| Formula | Symmetry | Case | expt. | Functional | Remark | Result |
|---|---|---|---|---|---|---|
| Al2 Ga1 In1 O6 | R3, no. 146 | +2% biaxial strain in the (0001) plane | - | PBE+D3 | - | electron effective mass 0.28 m_e |
| Ge3 N8 Si3 | Pm, no. 6 | -0.75% biaxial strain in the (001) plane | - | DFT-PBEsol | - | E(ε) − E(0) 1.648 meV/atom; mean in-plane stress σ∥ (positive = tensile) -2.987 GPa |
| cubic PbZrO₃ | Pm3̄m, no. 221 | - | PbZrO3 (Pbam): volume = 14.25 Å³/atom (300 K, diffraction) | DFT (r2SCAN) | - | volume per atom 14.4 Å3/atom |
| Ca1 Mg2 Sb2 | P3̄m1, no. 164 | -1.2% biaxial strain in the (10-10) plane | - | DFT-PBEsol | doubtful | one-third of the trace of the high-frequency dielectric tensor 10.74; long-wavelength index of refraction (isotropic average) 3.277 |
| Ba1 O6 Sn1 Zr2 | P4/mmm, no. 123 | - | - | DFT-PBEsol | - | volume per atom 14.4 Å3/atom |
| Zr5CN4 | C2/m | - | - | DFT (r2SCAN) | - | length of lattice vector a 10.82 Å; lattice constant b 3.262 Å; unit-cell edge length c 7.996 Å; volumetric mass density 7.087 g/cm³; mean NN distance 2.281 Å; lattice angle β of the conventional cell 119.5 degrees |
| Al3 As5 In2 | R3m, no. 160 | - | - | DFT (LDA) | - | length of lattice vector a 4.100 Å; unit-cell edge length c 50.31 Å; volumetric mass density 4.660 g/cm³; mean NN distance 2.483 Å |
| Na2TaNbO6 | R3 | -2% biaxial strain in the (0001) plane | - | DFT-PBE | doubtful | electron effective mass 2.56 m_e |
| Pt3PdGe4 | Pm | -1% uniaxial strain along [010] | - | DFT-PBE | - | calculated band-gap energy 0.00 eV |
| C1 O4 Si1 | P2₁, no. 4 | +0.8% biaxial strain in the (010) plane | - | DFT (r2SCAN) | - | E(ε) − E(0) 0.441 meV/atom; mean in-plane stress σ∥ (positive = tensile) 1.428 GPa |
| C1 Si2 | P3m1, no. 156 | - | - | DFT (r2SCAN) | - | DOS near EF (about ±0.4 eV) 0.140 states/eV per atom |
| Mo2 Se1 Te3 | P3m1, no. 156 | -1.5% biaxial strain in the (0001) plane | - | PBE+D3(BJ) | - | electron effective mass 0.43 m_e |